crystal, space group, system, method, result, measured
rock-salt KBr, Fm3̄m, uniaxial strain ε = -3% along [111], PET-MAD-S 1.6+D3(BJ) (machine-learned potential), V/N 34.7 A^3/atom, unstrained KBr (Fm-3m): volume 35.94 Å³/atom (diffraction)
Nb3WSi2C6, P3m1, +1.5% shear strain between [11-20] and [0001], HSE, computed energy gap 0.00 eV, -